Calculated properties

compound	symmetry	system	functional	calculated electronic band gap [eV]	measured
As8Ga5In3	R3m	R3m-ordered, unlike-pair fraction 12%	DFT (r2SCAN)	0.2	-
C14H14Cl2HgN2O	P-1	-	DD-PBE0	4.0	-
cyclododecasulfur (S)	-	biaxially strained by +2.4% in the (010) plane, cell otherwise fixed	GW (G0W0@r2SCAN)	3.8	unstrained S (native sulfur, Fddd): band gap = 2.6 eV (approximate)
inverse perovskite Ba3GeO	Pnma	applied [001]–[100] shear of +1.2%	hybrid DFT (HSE06)	0.7	Ba3GeO (Pnma): optical gap = 0.58 eV (at an unstated temperature, by diffuse reflectance, on a polycrystal)
GaInSTe	P3m1	-	HSE06+D3(BJ)	0.3	-
Al2Ga3InN6	C222	-1% isotropic strain within the (001) plane	Hartree-Fock	10.5	-
AlF6K3	Fm-3m	-	evGW@r2SCAN	11.9	-
L12 Pt3Ti	-	under uniaxial strain of -1% in the [001] direction	optB88-vdW	0.0	-